Crystal; Symmetry; System; Functional; Remark; Result; measured
LaNi4Ge (lanthanum nickel germanide); Cmmm; -; LAK; doubtful: it includes the strain energy of another functional's geometry; heat of formation -0.34 eV atom⁻¹; -
Tl2WCl6 (thallium tungsten chloride); Fm-3m; -; PET-OMat-S (machine-learned potential); -; volume per atom 28.7 Å³ per atom; -
NiW3B4; Cm; +1.8% shear strain between [100] and [010]; MACE-MPA-0 (machine-learned potential); without LO-TO splitting; maximum zone-center phonon frequency (no LO-TO splitting) 570 cm⁻¹; -
V3S5Se; P3m1; -; rVV10; -; B0 49 GPa; -
Y2RuSi (yttrium ruthenium silicide); P4/mmm; -; OFR2; -; "density of states within about 0.2 eV of the Fermi energy 0.451 states/eV per atom; average vF 5.475 10⁵ m/s"; -
InSn intermetallic; Pmmn; -; HSE06; doubtful; average vF 10.42 10⁵ m/s; -
Ba3In2O6 (barium indium oxide); I4/mmm; biaxially strained by -2% in the (110) plane; r2SCAN; -; volume per atom 16.9 Å³ per atom; unstrained Ba3In2O6 (I4/mmm): volume = 17.29 Å³/atom (diffraction)
LiNaNb2O6 (lithium sodium niobium oxide); Pmm2; -; PBEsol; -; volume per atom 12.4 Å³ per atom; -